First-principles data

compound, space group, case, theory, driving force to decompose in water at pH 0 and 0.34 V [eV per atom], share of its atoms other than O and H that dissolve or leave as gas at pH 0 and 0.34 V [%], "volume of the solids with oxygen that it turns into at pH 0 and 0.34 V, over its own"
WCoB, "Pnma, no. 62", pH: 0, "a Pourbaix diagram (r2SCAN, with tabulated energies of ions and oxides)", 2.37, 67, 1.8